CHfN₄Zr₄ (#160) was studied in r2SCAN (remark: doubtful: it includes the strain energy of another functional's geometry), where its formation energy from the elements equals -1.83 eV/atom. Within LDA, Co₄HfSi₄Zr (#65) (remark: doubtful: it includes the strain energy of another functional's geometry) is found to have a formation energy from the elements of -0.87 eV/atom. In3GaAl4P6As2 (Pm) was studied in PET-OMat-S+D3(BJ) (machine-learned potential), where its formation energy from the elements equals -0.35 eV/atom. GaInSSe (#6) was studied in PBE+D3(BJ), where its formation energy from the elements equals -0.58 eV/atom. Within LAK, InN₂Sc (#59) (remark: doubtful: it includes the strain energy of another functional's geometry) is found to have a formation energy from the elements of -0.99 eV/atom. Within PBE+D3(BJ), a freestanding sheet of S₃Sb₄Se₃ (#31) (layer count 1) is found to have a formation energy from the elements of -0.19 eV/atom. Within SevenNet-0 (machine-learned potential), Ag3SbO4 (P-43n) is found to have a formation energy from the elements of -0.60 eV/atom. AlGaSb₂ (#160) was studied in PBE, where its formation energy from the elements equals -0.17 eV/atom. Measurements on GeSe (Pnma) find a formation enthalpy of -50.3 kJ/mol, or -0.261 eV/atom (298.15 K, fluorine combustion calorimetry). α-germanium selenide (#62) was studied in optB86b-vdW (remark: doubtful: it includes the strain energy of another functional's geometry), where its formation energy from the elements equals -0.28 eV/atom. Within PBE+D3(BJ), Pt₂SSe₂Te (#156) is found to have a formation energy from the elements of -0.37 eV/atom. HfN₂Ti (#12) was studied in PET-OMAD-S (machine-learned potential), where its formation energy from the elements equals -1.93 eV/atom. When Al2O3 (rhombohedral, R-3c) is measured, the formation enthalpy is -1675.7 kJ/mol (298 K). Within LDA, theta-alumina is found to have a formation energy from the elements of -3.35 eV/atom. Within LDA, Br₂Cl₃K₅ (#12) (remark: doubtful: it includes the strain energy of another functional's geometry) is found to have a formation energy from the elements of -2.04 eV/atom. Al₄GaN₅ (#12) was studied in SevenNet-0 (machine-learned potential), where its formation energy from the elements equals -1.06 eV/atom. As measured, CsReO4 (Pnma) has a formation enthalpy of -1104 kJ/mol (evaluated thermochemical data). Within SevenNet-0 (machine-learned potential), tetragonal cesium perrhenate (#141) is found to have a formation energy from the elements of -1.94 eV/atom. In the lab, CrSi (P213) shows a formation enthalpy of -53.3 kJ/mol (298 K, Knudsen effusion mass spectrometry). CrSi (P213) was studied in r2SCAN (remark: doubtful: it includes the strain energy of another functional's geometry), where its formation energy from the elements equals -0.10 eV/atom. GeO₄Si (#13) was studied in PBE, where its formation energy from the elements equals -2.01 eV/atom. As measured, AlAs (zincblende, F-43m) has a formation enthalpy of -116.3 kJ/mol (300 K). WZ aluminum arsenide was studied in WC (remark: doubtful: it includes the strain energy of another functional's geometry), where its formation energy from the elements equals -0.47 eV/atom. Within PBE, C₃GeSi₃Sn (#6) is found to have a formation energy from the elements of 0.26 eV/atom. Cd₃MgTe₆Zn₂ (#157) was studied in PBEsol, where its formation energy from the elements equals -0.45 eV/atom. Within PET-OMAD-S (machine-learned potential), SrHBr (P4/nmm) is found to have a formation energy from the elements of -1.51 eV/atom. Sn3Si (P3m1) was studied in PBEsol, where its formation energy from the elements equals 0.12 eV/atom. Within MACE-MPA-0 (machine-learned potential), Sn3Si11C2 (Cm) is found to have a formation energy from the elements of 0.29 eV/atom. HfMo₂O₈Ti (#3) was studied in PBE, where its formation energy from the elements equals -2.46 eV/atom. Within PET-OMat-S (machine-learned potential), RuNiSi2 (P4/mmm) is found to have a formation energy from the elements of -0.43 eV/atom. A freestanding sheet of BiSb₃Se₃Te₃ was studied in PET-OMat-S+D3(BJ) (machine-learned potential), where its formation energy from the elements equals -0.15 eV/atom. Within PBE, MoSi₆W₂ (#21) (remark: doubtful: it includes the strain energy of another functional's geometry) is found to have a formation energy from the elements of -0.29 eV/atom. Cs3KBr4 (Im-3m) was studied in r2SCAN (remark: doubtful: it includes the strain energy of another functional's geometry), where its formation energy from the elements equals -2.08 eV/atom. NbW (#65) was studied in LDA, where its formation energy from the elements equals -0.07 eV/atom. Within PBE, Ge₃O₈Zr (#10) is found to have a formation energy from the elements of -1.92 eV/atom. Within PBEsol, N₂OSiTi (#9) is found to have a formation energy from the elements of -1.76 eV/atom. Experiment gives GaPO4 (trigonal, P3121) a formation enthalpy of -1413 kJ/mol. Within SCAN, GaPO₄ (gallium phosphate) (#82) (remark: doubtful: it includes the strain energy of another functional's geometry) is found to have a formation energy from the elements of -2.35 eV/atom.